Simulation summary

- tetragonal SrMoO₄: Boltzmann equation in r2SCAN+U ratio of the best direction's lattice thermal conductivity to the worst's at 300 K by the Boltzmann equation in r2SCAN+U 1.17, lattice thermal conductivity in its worst direction at 300 K by the Boltzmann equation in r2SCAN+U 3.34 W/(m K), mean width of the phonons, as a share of their frequency, in r2SCAN+U at 300 K 2.1 %, mean lattice thermal conductivity at 300 K by the Boltzmann equation in r2SCAN+U 3.71 W/(m K); vs experimental value: thermal conductivity 4.04 W/(m K) (in the basal plane, 295 K, quoted from Flournoy and Brixner 1965)
- K₂SnTe₃ [Cmce]: r2SCAN+rVV10 lattice thermal conductivity in its best direction at 300 K by the Boltzmann equation in r2SCAN 0.71 W/(m K)
- Nb4V2Si5 [Ibam]: PBEsol with the coupling to phonons Sommerfeld coefficient γ 26.54 mJ/(mol K²)
- ZnGa₄Sb₄Te [R3m], carriers: electrons: HSE06 hybrid DFT electron mass in HSE06, in the lightest direction 0.09 mₑ, electron mass in HSE06, in the heaviest direction 0.45 mₑ, assured density-of-states mass of the electrons in HSE06 0.11 mₑ, complexity factor of the electrons in HSE06 1, assured complexity factor of the electrons in HSE06 1, least vertical distance from the electrons' band to the next, near its edge, in HSE06 0.11 eV